First-principles data

DFT (r2SCAN) predicts that a neutral Si vacancy (site 3 of 3) in Ge2Si5C (Pmm2) (32-atom cell) has a density of states within about 0.4 eV of the Fermi level of 0.174 states/eV per atom.
In the lab, GaSb (F-43m) shows a = 6.09 Å (single crystal, 300 K). DFT (r2SCAN) gives GaSb (gallium(III) antimonide) a lattice constant a of 6.133 Å.
DFT (PBEsol) gives Si incorporated on the Mg sublattice (site 1 of 4) in Li1 Mg7 (P-6m2) (site fraction 1/28) a lattice constant a of 3.147 Å, a lattice constant c of 20.18 Å, a mean distance from the doped site to its 12 nearest neighbours of 3.095 Å and a change in volume per atom of -1.940 %.
DFT (LDA) predicts that Ga substituting for Al (next to 8 Al, 2 Nb and 2 Ta) in TaNbAl6 (C2/m) (1 in 18) has a density of states within about 0.4 eV of the Fermi level of 0.167 states/eV per atom.
DFT (r2SCAN) predicts that a (010)-oriented Pt2Mo-type VNi2 surface (5.3-Å-thick slab) (remark: doubtful: it includes the strain energy of another functional's geometry) has a surface energy of 3.2 J/m².
SevenNet-0 (machine-learned potential) predicts that a (010)-oriented Co1 Fe3 surface (Cmmm) (4.0-Å-thick slab) has a surface energy of 1.6 J/m².
When YPtSb (F-43m) is measured, the band gap is 0.16 eV (high-temperature resistivity). hybrid DFT (HSE06) predicts that half-Heusler yttrium platinum antimonide has a theoretical widest gap near the Fermi level of 0.695 eV and a theoretical gap between filled and empty levels of 0.695 eV.
DFT (PBEsol) predicts that the (11-20) surface of KInS2 (R-3m) (3.9 Å film) has a theoretical band gap of 2.7 eV.